{"formula": "tiemannite (mercury selenide)", "case": "external pressure of 8 GPa", "experiment": "HgSe (F-43m) at ambient pressure: volume = 28.07 Å³/atom (diffraction)", "xc": "MACE-MPA-0+D3(BJ) (machine-learned potential)", "volume [Å³/atom]": 26.2}